[PET-OMAD-S (machine-learned potential)] BaPdZnIn (R3m): lowest zone-center optical phonon frequency (negative if imaginary) = 62.37 cm-1
[HSE06] Hf2ZrTi3N6 (C2/m), at 12 GPa: computed VBM–CBM gap = 0.00 eV
[GAM] tetragonal BaO2, -3% uniaxial strain along [100], other dimensions held: computed VBM–CBM gap = 2.39 eV
[PBEsol] GaAl5N3As3 (P3m1): B_0 = 103 GPa
[r²SCAN+D3(BJ)] MgVI4 (R-3m): ΔH_f = -1.27 eV per atom
[rVV10] ZrGaAl2 (I4/mmm), at 5 GPa: N(E) within ~0.2 eV of E_F = 0.309 states/eV per atom, average Fermi velocity = 6.672 10⁵ m/s
[AM05] KNaCdSn (F-43m): N(E) within ~0.2 eV of E_F = 0.143 states/eV per atom
[HISS+SOC] Cd5HgS4Se2 (C2): computed VBM–CBM gap = 1.70 eV
[HSE12] SiSeS (I212121) (remark: doubtful: it includes the strain energy of another functional's geometry): mixing enthalpy with respect to I-42d SiS2 and I-42d SiSe2 = 7.061 meV per atom
[HSE06] HgYOSe (C2): computed min. direct gap = 2.531 eV
[PET-MAD-S 1.6 (machine-learned potential)] Mg2CdZn2O5 (R-3m), +0.75% uniaxial strain along [1-100] (remark: doubtful: the result may have an error that comes from the set-up or the analysis): directionally averaged lattice thermal conductivity κ_L at room temperature = 5.949 W/(m·K), 300 K lattice thermal conductivity (LTC) transverse to the c axis = 6.681 W/(m·K), κ_ph ∥ c at room temperature = 4.484 W/(m·K), direction-averaged lattice contribution to the thermal conductivity at room temperature with every element isotopically pure = 6.039 W/(m·K)
[HSE06] CaYB4 (P6/mmm): lowest zone-center optical phonon frequency (negative if imaginary) = 184.9 cm-1
[HSE06] rock salt CdS, +3% uniaxial strain along [001]: cell volume per atom = 20.5 Å³/atom [measured: unstrained CdS (F-43m): volume = 24.81 Å³/atom (diffraction)]
[PBEsol] Zr2RuSi2 (Immm), -0.5% uniaxial strain along [001]: cell volume per atom = 16.4 Å³/atom
[r2SCAN] YCuSe2 (R-3m): hole effective mass m_h* harmonically averaged over directions = 0.514 m0
[HISS] FeRu3Ga12 (Amm2): computed min. direct gap = 1.470 eV